Computed values

cubic potassium tetraselenoantimonate (space group I-43m) by HSE06 → theoretical energy band gap 2.4 eV
trigonal Rb3LuAs2O6 (space group P-3m1) by HSE06 → theoretical energy band gap 4.5 eV
rhombohedral HgCdBeP3N7 (space group R3m) by r2SCAN → theoretical energy band gap 0.0 eV
Ba2LuNbO6 (space group I4/m) by DD-RSH-CAM with spin-orbit coupling → theoretical energy band gap 5.6 eV
trigonal NaSmS2 (space group P-3m1) by HSE06 (remark: 4f levels left out) → theoretical energy band gap 3.0 eV
orthorhombic silver selenide (space group Cmce) by HSE06 → theoretical energy band gap 0.0 eV; vs experimental value: Ag2Se (P212121): band gap = 0.2 eV (polycrystal)
Ba3Cd2O3Se2 (space group R3m) by HSE06 → theoretical energy band gap 2.8 eV
triclinic chloryl fluoride (space group P1) by r²SCAN+rVV10 → theoretical energy band gap 3.7 eV
rock-salt magnesium sulfide (space group Fm-3m) by r²SCANh → theoretical energy band gap 4.1 eV
orthorhombic Mn3Sb2 (space group Ibam) by r2SCAN → theoretical energy band gap 0.0 eV
monoclinic Ba4Zr4Te3Se9 (space group Pm) by HSE06 → theoretical energy band gap 0.4 eV
orthorhombic Si2As2Te (space group Imm2) by HSE06 → theoretical energy band gap 0.5 eV